Computed values

We ran DFT-PBEsol on a neutral vacancy on the O sublattice (V_O) (site 4 of 4) in AgSO₄ (P-1) (36-atom supercell, referenced to the pure elements) and found that its formation enthalpy is 1.84 eV.

When an In-on-Al substitution (In_Al) in A15 V₃Al (1 out of 8) is calculated with DFT-PBEsol, the DOS within ~0.4 eV of EF is 1.440 states/eV per atom.

When the (110) face of V₈Ru (I4/mmm) (6.3 Å thin film) is calculated with r2SCAN+SOC (remark: doubtful), the DOS within ~0.2 eV of EF is 1.297 states/eV per atom.

When a neutral vacancy on the Pt sublattice (V_Pt) in MnPt₂Cu₅ (Pbam) (supercell size: 32 atoms) is calculated with BEEF-vdW, the DOS within ~0.4 eV of EF is 0.338 states/eV per atom, the total spin magnetic moment of the cell is 0.067 μ_B and the max. atomic spin moment ms is 3.825 μ_B.

When neutral C at an interstitial site (Cᵢ) in MgCu₉In₂ (C2/m) (36-atom supercell, referenced to the pure elements) is calculated with vdW-DF2 (remark: doubtful: it includes the strain energy of another functional's geometry), the formation enthalpy is 2.95 eV.

We ran DFT-r2SCAN on IrCo (R-3m) and found that its DOS within ~0.2 eV of EF is 0.983 states/eV per atom, its mean Fermi speed is 4.073 10⁵ m/s, its near-EF spin polarization is -27.22 % and its max. atomic spin moment ms is 2.009 μ_B.

When SbVS₄ (P2/m) is calculated with DFT (LDA), the DOS within ~0.2 eV of EF is 0.399 states/eV per atom.

When a Bi-on-Hf substitution (Bi_Hf) (site 2 of 3) in Hf₃ZrS₅Se₃ (P3m1) (1 out of 9) is calculated with MS1 (remark: doubtful: it includes the strain energy of another functional's geometry), the energy of substitution is 5.00 eV.

We ran optB88-vdW on the (010) face of La₆P₅S (C2/m) (18.9 Å thin film) and found that its DOS within ~0.2 eV of EF is 0.278 states/eV per atom.

We ran PET-OMat-S (machine-learned potential) on a Cd-on-Ga substitution (Cd_Ga) in CrPt₆Ga (P4/mmm) (1 out of 4) and found that its energy of substitution is 0.90 eV.

When the (001) face of InAs (P4₂/mnm) (8.6 Å thin film) is calculated with DFT-HSE06, the computed energy band gap is 1.34 eV. In the lab, bulk InAs (zinc blende, F-43m) shows a band gap of 0.42 eV.

When a Co-on-Ru substitution (Co_Ru) (site 2 of 2) in NbRu₃ (I4/mmm) (1 out of 24) is calculated with DFT-r2SCAN, the DOS within ~0.4 eV of EF is 1.015 states/eV per atom.

When the (11-20) face of CdZn₃Se₃Te (P3m1) (4.1 Å thin film) is calculated with DFT-HSE06, the ionization potential is 6.49 eV.

We ran r2SCAN+SOC on a Se-on-P substitution (Se_P) (next to 3 Pd) in La₂PtPdP₂ (P-6m2) (1 out of 8) and found that its DOS within ~0.4 eV of EF is 0.417 states/eV per atom.

We ran DD-r2SCANH on a neutral vacancy on the O sublattice (V_O) (site 2 of 4) in NaNbO₃ (Pmc2₁) (supercell size: 40 atoms) (remark: doubtful) and found that its total spin magnetic moment of the cell is 0.000 μ_B.

We ran DFT-r2SCAN on Ti₂V₆C₄AsP₃ (Cm) and found that its ΔEf is -0.87 eV/atom.